Within r²SCAN, the (100) surface plane of Zn2Sn2AsP3 (No. 5) (remark: may be polar) is found to have a surface formation energy of 1.00 J/m^2. Within r²SCAN, the silver gold aluminum oxide AgAu2Al3O6 (No. 12) is found to have a ΔE vs. competing phases of 0 meV atom⁻¹. CaLaZn(PO4)F4 (No. 82) was studied in HSE06, where its calculated bandgap equals 6.44 eV. The (011) surface plane of mercury niobium oxide Hg2Nb2O7 (No. 46) was studied in r²SCAN (remark: perhaps lowered by a distortion), where its surface formation energy equals 0.86 J/m^2. Within r²SCAN, BaPdS (Immm) is found to have an average volume per atom of 28.7 Å³/atom. Within r2SCAN+U, the lutetium bismuth oxide LuBi3O6 (No. 2) is found to have a G of 18 GPa and a Young's modulus of 46 GPa. Within r²SCAN, the niobium oxide Nb10O23 (No. 12) (remark: the magnetic order is undecided) is found to have a net magnetic moment μ of 0.03 Bohr magnetons per atom. Rh2ZnTe (R-3m) was studied in r²SCAN, where its average volume per atom equals 16.7 Å³/atom. Within r²SCAN, the lithium lanthanum nitride Li3LaN2 (No. 164) is found to have a mass density of 4.60 g/cm3, a ΔE vs. competing phases of 48 meV atom⁻¹ and a cohesive energy of 3.80 eV/atom. Within r²SCAN, CaBe8C3N2 (P-3m1) is found to have a net magnetic moment μ of 0.00 Bohr magnetons per atom. Within r2SCAN with spin-orbit coupling, Ca3Mg3TlIn2Si3SbAs2 (No. 157) is found to have an E_inv (r2SCAN, negative for inverted bands) of 0.36 eV. Within HSE06, Al4Sb2Te2Se (Cc) is found to have a calculated min. direct gap of 2.26 eV and a calculated fundamental gap including spin–orbit effects of 1.86 eV. Within r²SCAN, the silver nickel aluminum oxide AgNi2AlO6 (No. 12) is found to have a G of 37 GPa and a Young's modulus of 99 GPa. Within r²SCAN, the titanium arsenide Ti4As3 (No. 220) is found to have a bulk modulus of 141 GPa. The (101) surface plane of sodium niobium selenide Na3NbSe4 (No. 114) (against: InP) was studied in band alignment (HSE06, as a correction to r2SCAN+rVV10) (remark: about 1.5 eV less on a face of like energy), where its electron injection barrier from InP at the most stable face (HSE06) equals 1.37 eV. Within a Pourbaix diagram (r2SCAN, with tabulated energies of ions and oxides), MgBe2F6 (I4/mmm) (pH: 7) is found to have an aqueous decomposition free energy ΔG_pbx at 1.23 V and pH 7 of 0.31 eV/atom, an atomic fraction lost to dissolution or gas evolution at pH 7 and 1.23 V (excluding O and H) of 78 % and a volume of O-bearing solid corrosion products normalized to the volume of material consumed (pH 7, 1.23 V) of 0.1.